1. LaBiIn2O6 (Pmn2_1, No. 31), (010) in-plane biaxial strain of -1%: HSE06 hybrid DFT theoretical band gap 4.10 eV
2. plutonium (Pu) (P6_3/m, No. 176): DFT (PBEsol) (remark: doubtful) theoretical band gap 0.00 eV [expt.: Pu (phase not stated): band gap 0 eV (metallic, no gap)]
3. Y6Bi5S (C2/m, No. 12): r2SCAN meta-GGA theoretical band gap 0.00 eV
4. ZrMoWO8 (Cm, No. 8), [010] axis strained uniaxially by -0.75%: DFT (PBEsol) theoretical band gap 2.78 eV
5. YSc4InN6 (P3m1): evGW0@r2SCAN theoretical band gap 1.37 eV
6. carbon dioxide (CO2) (R-3c, No. 167): r2SCAN+D3(BJ) theoretical band gap 7.34 eV
7. NbIr2Co (P4/mmm, No. 123): vdW-DF-cx theoretical band gap 0.00 eV
8. Cr2PdSe6 (P-31m), at 2 GPa: MS-B86bl theoretical band gap 0.00 eV
9. hexagonal close-packed titanium: optB88-vdW theoretical band gap 0.00 eV [expt.: band gap 0 eV (a metal, no gap)]
10. C9H5N (P-1, No. 2), at 0.5 gigapascals: GW (G0W0@r2SCAN) theoretical band gap 5.10 eV
11. phosphoric acid (H3PO4) (Cm, No. 8), at 2 gigapascals: mTASK theoretical band gap 9.41 eV
12. rutile ruthenium oxide, +4.5% shear deformation between [100] and [001]: OFR2 theoretical band gap 0.00 eV [expt.: unstrained RuO2 (P42/mnm): band gap 0 eV (a metal, no gap)]